CsCl-type HfOs(110) slab, 11.4-Å-thick slab | DFT-r2SCAN | work function Φ: 4.6 eV
GeBi₂Te₄, neutral Te(Bi) center in a sheet, +1% in-plane biaxial strain, 28-atom supercell, referenced to the pure elements | DFT-r2SCAN (remark: doubtful: it includes the strain energy of another functional's geometry) | defect formation enthalpy ΔHf: 1.6 eV
alpha-tin | DFT (LDA) (remark: doubtful) | N(E) within ~0.2 eV of EF: 0.095 states/eV per atom
Ti4S4TeSe3, sheet | DFT-PBEsol (remark: doubtful) | ionization energy: 5.6 eV
KInTe₂ (No. 140) | DFT-PBEsol | unit-cell parameter a: 8.535 Å | lattice constant c: 7.254 Å | volumetric mass density: 5.143 g/cm^3 | mean nearest-neighbor separation: 3.020 Å | minimum atomic pair distance r_min: 2.818 Å; vs experiment: a = 8.52, c = 7.39 Å (diffraction)
ordered Hf₀.₅Zr₀.₂₅Ti₀.₂₅N (No. 139), Se(N) center (next to 2 Hf, 2 Ti and 2 Zr), 1 out of 16 | DFT-PBE | N(E) within ~0.4 eV of EF: 0.367 states/eV per atom
ZrAsBr (No. 156), freestanding sheet, 1-layer slab | optB88-vdW (remark: doubtful) | reciprocal of the direction-averaged inverse hole effective mass: 0.776 mₑ
TiSiN₂O (No. 1), neutral Si(Ti) center, 30-atom cell, chemical potentials of the pure elements | DFT-PBE (remark: doubtful: it includes the strain energy of another functional's geometry) | defect formation enthalpy ΔHf: 0.5 eV
B2 PdMn, Co(Mn) center, 1 out of 16 | PET-OMat-S (machine-learned potential) | substitution energy E_sub: 0.8 eV
ordered Ta₀.₅Nb₀.₅SSe (No. 187), neutral V(Nb) center, 24-atom cell, chemical potentials of the pure elements | DFT-PBEsol (remark: doubtful: it includes the strain energy of another functional's geometry) | defect formation enthalpy ΔHf: 5.9 eV
ordered Ga₀.₅Al₀.₅As₀.₃₇₅Sb₀.₆₂₅ (No. 1) | PW91 | calculated HOMO-LUMO energy gap ΔEHL: 0.000 eV
Pt₂Si₃ (No. 194) | DFT-PBE | N(E) within ~0.4 eV of EF: 0.294 states/eV per atom
dicalcium nitride (Ca₂N), slab cut parallel to the (11-20) plane, thickness ≈ 9 Å | DFT-PBEsol | N(E) within ~0.2 eV of EF: 0.358 states/eV per atom
rock-salt zirconium nitride(001) slab, 9.2-Å-thick slab | revPBE | calculated band gap: 0.0 eV; vs experiment: bulk ZrN (Fm-3m): band gap 0 eV (a metal, no gap)
PdNiSi2 (P4mm), (110) surface, 9.1 Å film | DFT-PBEsol | mean nearest-neighbor separation: 2.348 Å | extent of the slab's atomic coordinates along the surface normal: 6.918 Å | minimum atomic pair distance r_min: 2.276 Å
polar orthorhombic zirconium dioxide(100) slab, 5.3-Å-thick slab | HSE06@PBE | ionization energy: 8.5 eV
sphalerite zinc telluride | HSE06@PBE | calculated lowest direct band-gap energy E_dir: 2.230 eV; vs experiment: band gap 2.26 eV (bulk)
B2 LuAu, neutral V(Lu) center, 32-site supercell | DFT-PBE | mean radial shift ⟨Δr⟩ of the defect's first neighbours (negative if inward): 0.151 Å | maximum displacement of a host atom from its unrelaxed position: 0.157 Å
silica (SiO₂), slab cut parallel to the (10-10) plane, around 7 angstroms thick, outermost oxygen swapped out for sulfur | r2SCAN+D3(BJ) | electron affinity: 5.1 eV
Sb₆SSe₄Te₄, freestanding sheet | r2SCAN+D3(BJ)-ATM (remark: doubtful) | electron affinity: 4.5 eV
Cd2HgSTe2 (Imm2), (010) surface, 8.9 Å film | PBE0@PBE | electron affinity: 3.7 eV
yttrium nitride (YN), slab cut parallel to the (001) plane, around 12 angstroms thick, outermost yttrium swapped out for lanthanum | DFT-PBE | electron affinity: 1.8 eV
fluorite-type CoSi2 (Fm-3m), (111) surface, 18.4 Å film | DFT-PBE | work function Φ: 5.0 eV; vs experiment: CoSi2 (Fm-3m): work function 4.4 eV (approximate mid-value of reported values)
rutile SnO2 (P42/mnm), N substituting for O, 1 in 16 | AM05 | calculated maximum bandgap in the neighbourhood of the Fermi energy: 0.696 eV | calculated HOMO-LUMO energy gap ΔEHL: 0.696 eV; vs experiment: SnO2 (P42/mnm): band gap 3.7 eV (n-type)